| compound | space group | method | volume [Å^3/atom] | lab value |
|---|---|---|---|---|
| LaY3Ni8 | R3m | DFT-r2SCAN | 15.3 | - |
| Al1 Hf1 Ir1 | Cmcm | DFT-r2SCAN | 17.0 | - |
| La4Sc | R-3m | DFT-r2SCAN | 35.3 | - |
| Cs1 O6 Pu1 Sb1 | Imma | DFT-r2SCAN | 16.9 | - |
| Co2 Pd1 Zr5 | I4/mcm | DFT-r2SCAN | 18.6 | - |
| Au8 Ba1 Zn4 | I4/mmm | DFT-r2SCAN | 18.2 | - |
| O7 P2 Si1 | P21/c | DFT-r2SCAN | 9.4 | O7 P2 Si1 (P63): volume = 11.48 Å³/atom (diffraction) |
| Cr1 H6 Na2 Rb1 | Pnnm | DFT-r2SCAN | 13.5 | - |